DFT results

Measurements on LiO (P63/mmc) at ambient pressure find an optical gap of 3.0 eV (powder, 295 K, UV/Vis diffuse reflectance). When lithium peroxide (space group P42/mnm) (at 5 gigapascals) is calculated with DD-RSH-CAM, the calculated min. direct gap is 9.209 eV.

We ran PET-OMat-S (machine-learned potential) on VWIrCu (space group Pmmm) and found that its heat of formation is -0.08 eV/atom.

When CrRu2Si (space group R-3m) is calculated with PBEsol+SOC, the calculated band gap is 0.18 eV.

We ran PBEsol on Ga4P3As (space group R-3m) and found that its volume per atom is 17.0 Å³ per atom.

We ran HISS on Be2PbS3 (space group P-3m1) and found that its calculated band gap is 0.00 eV.

We ran PBEsol on Ti2Sn3C5 (space group P3m1) and found that its lowest zone-centre optic mode frequency (negative when imaginary) is 70.89 cm^-1, its average electronic part of the relative permittivity is 13.20, its orientation-averaged phonon thermal conductivity at 300 K is 48.58 W/(m K), its lattice thermal conductivity perpendicular to the c axis at 300 K is 62.06 W/(m K), its mean κ_lat of the monoisotopic crystal at T = 300 K is 58.29 W/(m K) and its static refractive index n(0) averaged over directions is 3.633.

We ran HSE06+BSE on K3ScBr6 (space group C2/m) and found that its E_b^exc of the direct-exciton ground state is 1.735 eV, its first bright exciton energy E_X is 3.331 eV and its refractive index at 589 nm including excitonic effects is 1.954.

When Ga2STe2 (space group Cc) is calculated with PBEsol, the volume per atom is 28.1 Å³ per atom.

When RaSnCl6 (space group R-3) is calculated with r2SCAN, the volume per atom is 27.4 Å³ per atom.

When Ga4PAs2Sb (space group P-42m) is calculated with GFN1-xTB (tight binding), the G_Hill is 27.93 GPa, the VRH Young's modulus is 72.48 GPa, the single-crystal elastic constant C11 is 86.38 GPa, the single-crystal elastic constant C12 is 45.68 GPa, the single-crystal elastic constant C13 is 46.53 GPa and the single-crystal elastic constant C33 is 86.76 GPa.

We ran rVV10 on 1T-PtS2 (space group P-3m1) (+1.5% biaxial strain in the (10-10) plane) and found that its lowest zone-centre optic mode frequency (negative when imaginary) is 268.5 cm^-1.

When RaTiO3 (space group Pm-3m) is calculated with PBEsol, the calculated band gap is 1.69 eV.

We ran PET-OMat-S (machine-learned potential) on ordered TiGe0.5Si0.5 (space group Amm2) and found that its volume per atom is 17.6 Å³ per atom.

When BaCd2Sb (space group P4mm) is calculated with HSE06, the near-Fermi-level density of states (DOS, window half-width ≈ 0.2 eV) is 0.433 states/eV per atom, the average band velocity magnitude at E_F is 5.068 10⁵ m/s, the single-crystal elastic constant C11 is 63.51 GPa, the single-crystal elastic constant C12 is 14.29 GPa, the single-crystal elastic constant C13 is 18.85 GPa and the single-crystal elastic constant C33 is 42.45 GPa.

When Ga3AlAs3Sb (space group Amm2) is calculated with MACE-MPA-0 (machine-learned potential) (remark: without LO-TO splitting), the maximum zone-center phonon frequency (no LO-TO splitting) is 316 cm^-1.

We ran r2SCAN+D4 on SrO3 (space group Aea2) (applied [100]–[010] shear of +1.5%) and found that its ε(0) is 8.8.